According to GGA-PBEsol, TiTaSi4 (110) in F222, orthorhombic (6.2 Å slab) has a vacuum work function of 4.29 eV.
According to DFT-LDA, alpha′-CoFe (110) (4.0 Å slab) has a vacuum work function of 3.97 eV.
At the DFT-LDA level, a sheet of Ti2CTe2 in I4/mmm (3 layers) shows a vacuum work function of 4.78 eV.
According to GGA-PBEsol, ordered W0.5Mo0.5Si2 (101) in P4/mmm, tetragonal (11.9 Å slab) has a vacuum work function of 5.06 eV.
According to DFT-LDA, CaGa2 (10-10) in P63/mmc, hexagonal (11.7 Å slab) (remark: doubtful: the cells may differ in a second way, such as a distortion that only some of them made, so their differences needn't come from the stated change) has a vacuum work function of 4.35 eV.
At the r²SCAN level, NbMoN2 (11-20) in P3m1, trigonal (7.3 Å slab) shows a vacuum work function of 3.86 eV.
According to r²SCAN, α-tungsten diphosphide (100) (7.4 Å slab) has a vacuum work function of 4.79 eV.
At the GGA-PBEsol level, PdPt5Ge3 (010) in Amm2, orthorhombic (5.8 Å slab) shows a vacuum work function of 5.12 eV.
According to optB88-vdW, a sheet of CaSiTe3 in R3m, rhombohedral (2-layer) (remark: doubtful) has a vacuum work function of 4.94 eV.
According to r²SCAN, FePd2Ni4 (100) in C2/m, monoclinic (4.2 Å slab) has a vacuum work function of 4.59 eV.
At the GGA-PBE level, the (100) surface of IrCo2Pt in I-4m2 (7.3 Å film) shows a vacuum work function of 4.69 eV.
According to r²SCAN, LaNi2Si2 (100) in I4/mmm, tetragonal (4.1 Å slab) has a vacuum work function of 3.83 eV.
At the optB86b-vdW level, the (100) surface of Zr4CN in Cmmm (7.6 Å film) shows a vacuum work function of 3.63 eV.
According to DFT-LDA, a sheet of AgBiAsCl in R3m, rhombohedral (4-layer) (remark: doubtful) has a vacuum work function of 4.08 eV.
When IrSi (Pnma) is measured, the work function is 5.08 eV (photoemission in UHV). According to GGA-PBE, the (001) surface of MnP-type IrSi in Pnma (6.3 Å film) has a vacuum work function of 4.84 eV.
According to DFT-LDA, a sheet of MoPBr in P63mc, hexagonal (3-layer) (remark: doubtful) has a vacuum work function of 3.75 eV.